DFT results

crystal; space group; system; functional; remark; result; experiment
Ga₅P₃As₂; #5; -; rMGGAC; -; calculated band gap Eg 2.16 eV; GaAs0.4P0.6 (alloy, F-43m): band gap 2.1 eV (300 K)
BaMnCO₃F₂; #176; ferromagnetically ordered; HSE06; -; maximum atom-resolved spin moment 4.600 Bohr magnetons; -
Y₅FeAg₄; #123; -; PBEsol; -; "near-Fermi-level density of states (DOS, window half-width ≈ 0.2 eV) 0.975 states/eV per atom; spin polarization around the Fermi energy -21.25 %; maximum atom-resolved spin moment 1.700 Bohr magnetons"; -
Zr₃VCN₃; #123; -; PBEsol; not the ground state; bulk modulus 259 GPa; -
Ni₂CuIn; #123; -; PBEsol; doubtful; average electron speed at the Fermi level 4.040 10⁵ m/s; -
Fe13Ge3; Pm-3m; -3% uniaxial strain along [111]; HSE06; -; "near-Fermi-level density of states (DOS, window half-width ≈ 0.4 eV) 0.334 states/eV per atom; spin polarization around the Fermi energy -29.21 %; maximum atom-resolved spin moment 3.134 Bohr magnetons"; -
Cs₂RbBiF₆; #225; -; PBEsol; -; calculated band gap Eg 4.65 eV; -
Ta₂Nb₂CN₃; #8; under uniaxial strain of -2% in the [100] direction; PBEsol; -; "near-Fermi-level density of states (DOS, window half-width ≈ 0.2 eV) 0.310 states/eV per atom; E_strained − E_unstrained 7.505 meV atom⁻¹; uniaxial stress σ (positive in tension) -11.27 GPa"; -
V₆TeSe; #143; -; r2SCAN; -; "near-Fermi-level density of states (DOS, window half-width ≈ 0.4 eV) 0.599 states/eV per atom; total-energy difference E − E(ordered Pm3̄) -11.68 meV atom⁻¹"; -
TiTaPt₂AlCu₃; #25; -; r2SCAN; -; "unit-cell edge length a 3.863 Å; b-axis length 3.903 Å; c-axis length 7.570 Å; calculated density 12.17 g cm⁻³; mean nearest-neighbour distance 2.593 Å; shortest center-to-vertex distance in the Al coordination polyhedron 2.580 Å"; -
BaSrRhH5; Imm2; -; r2SCAN; -; formation energy from the elements -0.64 eV per atom; -
MoPt2Co; Cmcm; -; PBEsol; -; volume per atom 13.8 Å³ per atom; -
C₁₈H₈N₄O₂; #14; at 2 GPa; rVV10; -; minimum optical phonon frequency ω_min at the Γ point (imaginary modes negative) 37.59 cm-1; -
HfNb₃C₂P₂; #156; -; r2SCAN+rVV10+SOC; -; near-Fermi-level density of states (DOS, window half-width ≈ 0.2 eV) 0.243 states/eV per atom; -
Nb₃VO₁₀; #1; -; r2SCAN; -; maximum first-shell Nb–neighbour separation r_max 2.302 Å; -
Fe9Co2Pt; P4/mmm; -; LDA; -; formation energy from the elements 0.02 eV per atom; -
Ca₂CoO₃; #71; -; PET-OMat-S (machine-learned potential); without LO-TO splitting; maximum zone-center phonon frequency (no LO-TO splitting) 708 cm-1; -
YOs2Ge2; I4/mmm; -; MACE-MPA-0 (machine-learned potential); -; "second-order elastic constant C44 50.41 GPa; VRH Poisson's ratio 0.326; polycrystalline P-wave velocity 4.490 km s⁻¹; vt (polycrystal) 2.280 km s⁻¹; Debye temperature derived from elastic moduli 289.3 K"; -
C5H7N3O3; P21/c; at 6 GPa; HSE06+D3(BJ); -; calculated minimum direct band gap 3.019 eV; -
PuCo2Si2; Fmmm; +2.25% uniaxial strain along [100]; MACE-MPA-0 (machine-learned potential); -; volume per atom 15.2 Å³ per atom; -
Ag₂PdHg₂Cl₈; #12; -; PET-OMat-S (machine-learned potential); doubtful: it includes the strain energy of another functional's geometry; formation energy from the elements -0.66 eV per atom; -
Ge₂SeTe; #6; -; TPSS; -; calculated band gap Eg 0.00 eV; -
Sr₃NiAs₂O₉; #164; -; r2SCAN; -; volume per atom 11.4 Å³ per atom; -
CaAu₄In₂Sn; #166; -; HSE03; -; calculated band gap Eg 0.00 eV; -